First-principles data

According to GGA-PBEsol, antiperovskite Co3PdN has an elastic stiffness constant C44 of 92.41 GPa, a largest on-site spin moment of 1.504 μB, a Poisson's ratio (Hill) of 0.304, a longitudinal wave velocity of the polycrystalline aggregate of 6.450 km s⁻¹, a polycrystalline transverse sound velocity of 3.421 km s⁻¹ and a Debye temperature (elastic) of 520.1 K. When Co3PdN (Pm-3m) is measured, the ordered moment is 1.2 μB (film, for Co, magnetometry).
According to GGA-PBEsol, LiYAg2P2 (space group P-3m1) has an elastic stiffness constant C44 of 33.69 GPa, a Poisson's ratio (Hill) of 0.317, a longitudinal wave velocity of the polycrystalline aggregate of 4.792 km s⁻¹, a polycrystalline transverse sound velocity of 2.482 km s⁻¹ and a Debye temperature (elastic) of 322.3 K.